{"compound": "Rb2Ca2SbBi", "space_group": "P4mm, no. 99", "system": "+1.5% [100] uniaxial strain", "method": "DFT-PBEsol", "remark": "doubtful", "static dielectric constant ε0": 12.5}
{"compound": "BaIr2P2 (barium iridium phosphide)", "space_group": "I4/mmm, no. 139", "method": "rev-vdW-DF2", "volume per atom [Å³ per atom]": 19.8, "experiment": "volume 19.58 Å³/atom (diffraction)"}